DFT results

formula; symmetry; case; functional; remark; result; experimental value
monoclinic CsAgSiTe3; C2/m; -; G0W0 from r²SCAN (with r²SCAN's spin-orbit coupling added); -; "calculated Eg^dir (G0W0+SOC) 2.08 eV; calculated G0W0+SOC direct–fundamental gap difference 0.04 eV"; -
trigonal Co3IrPd4; P-3m1; -; r2SCAN; -; "density ρ 12.21 g/cm3; atomisation energy per atom 4.69 eV atom⁻¹; D(EF) 0.717 per eV per atom"; -
orthorhombic K2CdH4; Pnma; -; r2SCAN; -; cell volume per atom 18.2 Å³/atom; -
trigonal CsY2Hf3N6; P-3m1; -; r²SCAN, for its lowest face; -; work function 2.03 eV; -
hexagonal Ti2W3N6; P6_322; -; r2SCAN; -; cell volume per atom 10.3 Å³/atom; -
CsNaCa6Ge2As2; P2/m; -; r2SCAN; -; calculated minimum direct band gap 1.02 eV; -
orthorhombic Co3V2O8; -; -; r²SCAN+U; -; cell volume per atom 11.1 Å³/atom; volume 11.07 Å³/atom (diffraction)
trigonal BiAlTeO6; P-31c; -; r2SCAN; -; cell volume per atom 12.4 Å³/atom; -
monoclinic Ag2S2O7; C2/c; (010) face; r²SCAN+rVV10; -; surface formation energy 0.33 J/m2; -
orthorhombic Hf3GeSi5; Cmcm; -; r2SCAN; -; bulk elastic modulus 133 GPa; -
ThCr2Si2-type LaNi2As2; -; (103) face; RPBE; on (103), nearest to Ni; "dissociative adsorption barrier of gas-phase H2 (RPBE) 0.90 eV; H2 dissociation TS energy (RPBE) 0.90 eV; dissociative chemisorption energy of H2 with fragments on neighbouring sites at the RPBE level 0.78 eV"; -
orthorhombic CoIrSi; Pnma; -; r2SCAN; -; "shear modulus 96 GPa; Young's modulus 256 GPa"; -
triclinic LiAg7Hg3Sn4TcTe8Se8; P1; -; r²SCAN+rVV10; -; E_form -0.20 eV atom⁻¹; -
orthorhombic TlCl; Pnma; -; HSE06; -; "calculated minimum direct band gap 3.19 eV; calculated electronic band gap Eg with SOC included 3.01 eV"; "TlCl (CsCl structure, Pm-3m): smallest direct gap 3.41 eV (4.2 K, X6+ to X6-); TlCl (cubic, Pm-3m): band gap 3.2 eV"
tetragonal RbPtBi; I4/mmm; -; HSE06; -; calculated energy band gap 0.00 eV; -
trigonal RhCu3H; P3m1; -; r2SCAN; -; total magnetic moment per atom 0.00 μB per atom; -
CsCl-type CoAl; -; -; r2SCAN; -; "shear modulus 137 GPa; Young's modulus 327 GPa"; Young's modulus 300 GPa (B2, 250 K)
hexagonal V4SiC3; P6_3/mmc; (20-21) face; r2SCAN; -; surface formation energy 2.14 J/m2; -
monoclinic GeV2O7; C2/m; -; r²SCAN+rVV10; -; total magnetic moment per atom 0.00 μB per atom; -
cubic NiCuBe2; Fm-3m; (110) face, spin polarization neglected; r2SCAN; -; surface formation energy 2.11 J/m2; -
triclinic (NH4)3KSn4F12; P1; -; HSEsol; -; cell volume per atom 12.6 Å³/atom; -
Ta28O33; Amm2; -; r2SCAN; -; total magnetic moment per atom 0.00 μB per atom; -
monoclinic K2Pb2Te3; C2/c; -; r²SCAN+rVV10; -; bulk elastic modulus 23 GPa; -
RbGeON; Ima2; (010) surface; r2SCAN; -; surface formation energy 0.71 J/m2; -